DFT (PBE) predicts that MgCdSn2O6 (R3) (at 4 GPa) has a cell parameter a of 5.418 Å, a unit-cell parameter c of 14.42 Å, a density of 6.390 g cm⁻³, an average nearest-neighbor distance of 2.077 Å, a minimum first-shell coordination distance d_min of Cd of 2.210 Å and a longest Cd–neighbour distance in the first coordination sphere of 2.495 Å.
DFT (PBE) gives YScN2 (I41/amd) a cell parameter a of 4.738 Å, a unit-cell parameter c of 9.384 Å, a density of 5.104 g cm⁻³ and an average nearest-neighbor distance of 2.292 Å.
DFT (PBE) predicts that InAlP2 (P-4m2) (+0.8% biaxial strain in the (001) plane) has a cell parameter a of 4.075 Å, a unit-cell parameter c of 5.679 Å, a density of 3.587 g cm⁻³, an average nearest-neighbor distance of 2.449 Å, a minimum first-shell coordination distance d_min of P of 2.412 Å and a longest P–neighbour distance in the first coordination sphere of 2.559 Å.
r2SCAN+rVV10 gives h-BN (at 1 GPa) a cell parameter a of 2.499 Å, a unit-cell parameter c of 6.392 Å, a density of 2.384 g cm⁻³, an average nearest-neighbor distance of 1.443 Å, a minimum first-shell coordination distance d_min of B of 1.443 Å and a longest B–neighbour distance in the first coordination sphere of 1.443 Å. Experiment gives BN (h-BN, P63/mmc) at ambient pressure a = 2.504, c = 6.66 Å (298 K, X-ray structural analysis) and a density of 2.27 g/cm³.
DFT (PBE) gives Rh3AgB4 (Pmm2) (+1.5% uniaxial strain along [001]) (remark: doubtful) a cell parameter a of 3.608 Å and a b-axis length of 3.712 Å.
PBE+U predicts that orthorhombic CaCrMnO4 (Pmn21) has a cell parameter a of 11.17 Å, a b-axis length of 5.341 Å and a unit-cell parameter c of 5.837 Å.
DFT (PBEsol) gives orthorhombic HfNbTi2O8 (Cmm2) (at 10 GPa) a cell parameter a of 6.519 Å, a b-axis length of 6.583 Å, a unit-cell parameter c of 6.022 Å, a density of 6.363 g cm⁻³, an average nearest-neighbor distance of 1.958 Å and a minimum first-shell coordination distance d_min of O of 1.920 Å.
DFT (PBEsol) gives monoclinic LaTi2BiO6 (Cm) a cell parameter a of 5.723 Å, a b-axis length of 5.419 Å, a unit-cell parameter c of 7.864 Å, a density of 7.390 g cm⁻³, an average nearest-neighbor distance of 2.064 Å and a β angle of the conventional unit cell of 96.17 deg.
DFT (PBEsol) predicts that trigonal Sr3HfTi2O9 (P-3m1) (-3% biaxial strain in the (0001) plane) has a cell parameter a of 5.431 Å, a unit-cell parameter c of 7.041 Å, a density of 6.289 g cm⁻³, an average nearest-neighbor distance of 2.086 Å, a minimum first-shell coordination distance d_min of Ti of 1.912 Å and a longest Ti–neighbour distance in the first coordination sphere of 1.942 Å.
r2SCAN meta-GGA predicts that monoclinic RbSb2 (C2/m) has a cell parameter a of 14.08 Å, a b-axis length of 4.203 Å, a unit-cell parameter c of 8.717 Å, a density of 4.388 g cm⁻³, an average nearest-neighbor distance of 3.177 Å and a β angle of the conventional unit cell of 105.2 deg. Measurements on it find a = 14.03, b = 4.14, c = 8.557 Å (single crystal, single-crystal X-ray diffraction, on the paper's own axes).
PBE+U gives monoclinic Rb2Mn2CoO4 (C2/c) a cell parameter a of 15.63 Å, a b-axis length of 6.876 Å, a unit-cell parameter c of 5.831 Å and a β angle of the conventional unit cell of 101.4 deg.
DFT (PBE) gives monoclinic Na2CO3 (C2/m) (+1% biaxial strain in the (010) plane) a cell parameter a of 9.048 Å, a b-axis length of 5.312 Å, a unit-cell parameter c of 6.205 Å, a density of 2.415 g cm⁻³, an average nearest-neighbor distance of 1.696 Å and a minimum first-shell coordination distance d_min of C of 1.302 Å. In experiments on Na2CO3 (C2/m), a = 8.905, b = 5.237, c = 6.045 Å (on the paper's own axes). In experiments on unstrained Na2CO3 (C2/m), the density is 2.533 g/cm³ (given as specific gravity).